NaLuTi2O6 (space group Amm2), P = 5 GPa | PBE | longest distance from Na to its first shell of neighbours: 2.706 Å | change in volume: -3.885 %
NiIn4 (space group Ccce), (001) biaxial strain, ε = +2% | PBEsol | density of states within about 0.4 eV of the Fermi level: 0.496 states/eV per atom
CdSnS2 (space group R3m) | LDA (VWN) (remark: doubtful) | mean electron effective mass: 0.76 electron masses
As2GaN3 (space group P3m1) | MACE-MPA-0 (machine-learned potential) | volume: 17 Å³ per atom
SnGeSi2O8 (space group C2) | PBEsol | lowest optical phonon at the zone centre (negative if imaginary): 67.21 cm⁻¹
Sn3SiS2Se6 (space group P-3m1), on the lattice of Sn3GeS2Se6 | PBE+D3(BJ) | theoretical smallest direct gap: 0.770 eV
EuZnAlP2 (space group P2_1/m) | PBE | theoretical band gap: 0.0 eV
Mn2CoNiAs2 (space group R3m), at 6 GPa | PBEsol | density of states within about 0.2 eV of the Fermi level: 0.365 states/eV per atom | spin polarisation near the Fermi level: 100 % | largest spin moment on one atom: 3.286 μB
orthorhombic LaInO3 (space group Pnma) | PBE | lattice constant a: 6.011 Å | lattice constant b: 8.346 Å | lattice constant c: 5.770 Å | density: 6.924 g/cm³ | mean distance to the nearest neighbour: 2.232 Å [measured: a = 5.94, b = 8.216, c = 5.723 Å (295 K, diffraction, on the paper's own axes)]
Pd3Ni4Ge4Si (space group I4mm), +1% biaxial strain in the (001) plane | LAK | density of states within about 0.4 eV of the Fermi level: 0.387 states/eV per atom
ZrNbN2 (space group Pmma) | PBEsol | volume: 11 Å³ per atom
BaTiO2S (space group Pm) | PBEsol (remark: doubtful) | mean electron effective mass: 0.98 electron masses
La3Pb (space group Pm-3m) | r²SCAN | bulk modulus: 42 GPa
MnF2 (space group P4_2/mnm), at the lattice parameters of NiF2 | PBEsol | net magnetic moment: 0.0 μB per atom
Ga2TeS (space group P4/mmm), at 1 GPa | LDA | density of states within about 0.2 eV of the Fermi level: 0.308 states/eV per atom | mean Fermi velocity: 9.636 10⁵ m/s
CdZnSc4O8 (space group F-43m) | PBEsol | static dielectric constant: 17
marcasite-type RuAs2 (space group Pnnm), +1% uniaxial strain along [010] | WC | volume: 17 Å³ per atom [measured: unstrained RuAs2 (Pnnm): volume 16.61 Å³/atom (diffraction)]
GaP | HSE06 | theoretical smallest direct gap: 2.375 eV [measured: smallest direct gap 2.78 eV (zincblende, 300 K)]
ordered GaTe0.25Se0.75 (space group P3m1), (0001) biaxial strain, ε = +0.8% | PET-OMat-S+D3(BJ) (machine-learned potential) | energy relative to the unstrained cell: 0.998 meV/atom | mean in-plane stress, positive in tension: 0.770 GPa
SrRu2SnO6 (space group P4/mmm), P = 8 GPa | rSCAN (remark: doubtful: the k-mesh, or the interpolation on it, may be too coarse) | density of states within about 0.2 eV of the Fermi level: 0.858 states/eV per atom
φ-AgIn2, (001) biaxial strain, ε = -0.8% | PBEsol (remark: doubtful: the k-mesh, or the interpolation on it, may be too coarse) | density of states within about 0.2 eV of the Fermi level: 0.390 states/eV per atom
Ga2Al3P4As (space group R3m) | PBEsol | transverse speed of sound in a polycrystal: 3.736 km/s | elastic Debye temperature: 449.7 K
ice VIII (H2O) (space group I41/amd) | PBE+D3(BJ) | volume: 6 Å³ per atom [measured: volume 6.20 Å³/atom (diffraction)]
LiPbI3 (space group Pm-3m) | LDA | lowest optical phonon at the zone centre (negative if imaginary): -150.2 cm⁻¹